First-principles data

## Gd2SCl4 (space group C2/c)
r2SCAN+rVV10 results
shear modulus: 25 GPa
tensile modulus: 66 GPa

## Sn$_2$ZrO$_6$ (space group No. 162)
r2SCAN results
shear modulus: 102 GPa
tensile modulus: 261 GPa

## Ni$_6$Ca$_2$P$_5$ (space group No. 139)
r2SCAN results
net magnetic moment μ: 0.00 μ_B/atom

## FeCo4Ga (space group C2/m)
r2SCAN results
formation enthalpy: -0.11 eV per atom

## Zn$_2$PbF$_6$ (space group No. 162)
r2SCAN results
B$_0$: 76 GPa

## Co5Al6 (space group Immm)
r2SCAN results
average volume per atom: 12.2 Å^3/atom

## Na$_{10}$O$_3$Cl$_4$ (space group No. 139)
the RPA on the volume (on PBEsol's orbitals) results
V$_{RPA}$: 18.76 Å^3/atom

## Ca2ZrTiSi2O10 (space group P-1)
r2SCAN results
net magnetic moment μ: 0.00 μ_B/atom

## Fe$_5$B (space group No. 187)
r2SCAN results
formation enthalpy: 0.20 eV per atom

## SrBr$_2$·H$_2$O (space group No. 62)
r2SCAN+rVV10 results
shear modulus: 15 GPa
tensile modulus: 40 GPa

## Ca3Co2O7 (space group Cmc21)
r2SCAN results
crystal density: 4.49 g/cm3
decomposition energy (negative if stable): 45 meV/atom
cohesive energy of the solid: 5.15 eV per atom

## Ga$_2$FeMn (space group No. 47)
r2SCAN results
largest local moment: 3.36 μB
magnetization: 0.00 T
unsigned degree of spin polarisation at E$_F$: 0.00 %
energy by which FM order is favored over the best competing order: -73 meV per magnetic atom

## Sc3S (space group Cmcm)
r2SCAN results
average volume per atom: 20.0 Å^3/atom

## BaSr4O5 (space group R-3m)
HSE06 results
calculated smallest direct band-gap energy E$_g$,dir: 4.23 eV

## CdAu$_2$Th (space group No. 225), (211) facet
r2SCAN results
electron work function: 3.60 eV

## SnPb$_3$Te$_4$ (space group No. 221)
r2SCAN+rVV10 results
average volume per atom: 33.6 Å^3/atom

## LiRbS (space group No. 129)
r2SCAN results
average volume per atom: 23.6 Å^3/atom
observed: volume 23.67 Å³/atom (diffraction)

## Zn$_2$Zr$_4$O (space group No. 55)
r2SCAN results
formation enthalpy: -0.81 eV per atom

## Os$_7$Sc$_4$Ge$_6$ (space group No. 229)
r2SCAN results
net magnetic moment μ: 0.07 μ_B/atom

## BeZn$_3$S$_4$ (space group No. 160)
HSE06 results
average volume per atom: 18.6 Å^3/atom

## VNiO$_4$ (space group No. 15)
r2SCAN+U results
remark: the magnetic order is undecided
largest local moment: 1.07 μB
magnetization: 0.17 T
energy by which FM order is favored over the best competing order: 1 meV per magnetic atom

## In$_4$Sc$_2$O$_9$ (space group No. 165)
r2SCAN results
average volume per atom: 12.4 Å^3/atom

## Sn$_3$Mn$_2$O$_8$ (space group No. 186)
HSE06 results
calculated electronic band gap: 1.88 eV

## Mn$_5$B$_6$ (space group No. 65)
revTPSS results
formation enthalpy: -0.52 eV per atom